formula	space group	system	method	remark	result	experiment
Al2 As4 Ga3 P1(010) slab	Cm, monoclinic	8.0 Å film	HISS+SOC	-	theoretical band gap 2.01 eV	-
Se6 Sn2 V1	C2/m, monoclinic	2D slab, 1 layer	BEEF-vdW	-	density of states within about 0.2 eV of the Fermi level 0.471 states/eV per atom; spin polarisation near the Fermi level 80.92 %; largest spin moment on one atom 1.263 μB	-
Ag1 Co4 Ta1	F-43m, cubic	Au_Ag, 1 in 4	DFT-PBEsol	-	substitution energy -0.57 eV	-
layered lithium niobite	-	Co_Li, 1 in 8	r²SCAN+rVV10	-	net spin moment of the cell 2 μB; largest spin moment on one atom 1.890 μB	-
Cr1 Mn1 V2(110) slab	Fm-3m, cubic	4.0 Å film	HISS	-	work function 4.54 eV	-
Al5 Cu7 Zr1	Cm, monoclinic	Cd_Al (next to 5 Al, 8 Cu and 1 Zr), 1 in 10	DFT-PBEsol	-	density of states within about 0.4 eV of the Fermi level 0.315 states/eV per atom	-
Mn1 Ru2 Ta3(110) slab	P4/mmm, tetragonal	4.3 Å film	hybrid DFT (HSE06)	-	work function 4.56 eV	-
PdGeS2Te	C2/m	-	DFT (LDA)	doubtful: it includes the strain energy of another functional's geometry	energy of formation -0.32 eV/atom	-
Mo2 Pd1 V3	P4/mmm, tetragonal	Nb_V (next to 4 Mo, 4 Pd and 6 V), 1 in 12	DFT-PBEsol	-	substitution energy 0.02 eV	-
B8 La1 U1 W2	Amm2, orthorhombic	-	DFT-PBEsol	-	volume 10.7 Å³/atom	-
Ir1 Si3 U1	I4mm, tetragonal	-	hybrid DFT (HSE06)	-	net moment 0.49 μB/atom	saturation moment per atom 0.132 μB (single crystal, in a saturating field, along c, 2 K, magnetisation)
Bi2 Co2 Sc1 Ta1(100) slab	Pmn21, orthorhombic	4.3 Å film	DFT (r2SCAN)	-	surface energy 1.43 J/m2	-
Ba1 Ni1 Si1(100) slab	P4/nmm, tetragonal	12.0 Å film	DFT (r2SCAN)	-	mean distance to the nearest neighbour 2.558 Å; distance between the film's outermost nuclei 10.52 Å; shortest distance between two atoms 2.206 Å	-
Hf1 N6 V2 Zr3	P-1, triclinic	Vac_Zr^{0} (site 2 of 2), 24-atom cell, from the pure elements	r²SCAN+rVV10	doubtful: it includes the strain energy of another functional's geometry	defect formation energy 1.97 eV	-
PdIn	Pm-3m	Cr substituting for Pd, 1 in 16	DFT (LDA)	doubtful: it includes the strain energy of another functional's geometry	substitution energy 2.55 eV	-
L12 UIr3(111) slab	-	9.2 Å film	LDA+SOC	-	surface energy 2.55 J/m2	-
As1 Cu1 Zn1(11-20) slab	P63mc, hexagonal	6.2 Å film	r²SCAN+SOC	-	work function 5.07 eV	-
Ba4 Ge9 Si2 Sn1	Cm, monoclinic	-	DFT-PBEsol	-	energy of formation -0.36 eV/atom	-
Y4Co3NiSn2	Cm	-	DFT (r2SCAN)	-	theoretical band gap 0.00 eV	-
Ti2AlC MAX phase	-	-	hybrid DFT (HSE06)	-	density of states within about 0.4 eV of the Fermi level 0.264 states/eV per atom	-
Ag1 Ir1 Mo1 W1(010) slab	Pmm2, orthorhombic	20.2 Å film	v2-sregTM	-	density of states within about 0.2 eV of the Fermi level 0.770 states/eV per atom	-
Cd1 Hg1 Mg1 O3	Cc, monoclinic	-	MACE-MPA-0 (machine-learned potential)	-	shear modulus (Hill average) 24.63 GPa; Young's modulus (Hill average) 68.08 GPa; highest zone-centre vibration of the computed cell 497.5 cm⁻¹; energy of mixing from Hg2MgO3 and Cd2MgO3 in the Cmc21 structure 1.728 meV/atom; Poisson's ratio (Hill average) 0.382; longitudinal speed of sound in a polycrystal 4.354 km/s	-
Ge2 La1 O8 Ta1	I-4, tetragonal	In_Ge (site 1 of 2), 1 in 4	DFT-PBEsol	-	substitution energy 1.83 eV	-
Pt2 Ti1 Zn2	C2/m, monoclinic	-	DFT-PBEsol	-	bulk modulus 185 GPa	-
Ga1 O3 Si1(11-20) slab	P-31m, trigonal	9.4 Å film	TASK	-	theoretical smallest direct gap 4.972 eV	-
O1-nickel dioxide	-	Cd_Ni, 11.1% Cd	r²SCAN+D3(BJ)	-	net spin moment of the cell 2 μB; largest spin moment on one atom 0.309 μB	-
BaBiS2F	P4/nmm	-	HISS	-	theoretical band gap 1.54 eV	-
RhPt2Zn4	I4/mmm	neutral Pt interstitial, 28-atom cell, from the pure elements	PET-OMat-S (machine-learned potential)	doubtful: it relaxed to a cell whose proportions differ from the given one's by over 8%	defect formation energy -0.64 eV	-
As2 Se1 Te2	R-3m, rhombohedral	2D slab, 3 layers	PBEsol+D3(BJ)	-	cleavage energy 0.81 J/m2	-
AgCu7	Fmmm	Zn substituting for Ag, 1 in 4	DFT (r2SCAN)	-	lattice constant a 5.160 Å; lattice constant b 7.240 Å; lattice constant c 10.34 Å; mean distance from the doped site to its 12 nearest neighbours 2.557 Å; change in volume per atom -1.094 %	-
Ag1 Zn2 Zr1	Fm-3m, cubic	-	DFT-PBEsol	without LO-TO splitting	top optical phonon 214 cm-1	-
Li2 Nb1 Se4 V1(11-20) slab	P-6m2, hexagonal	8.6 Å film	DFT-PBEsol	doubtful	work function 4.31 eV	-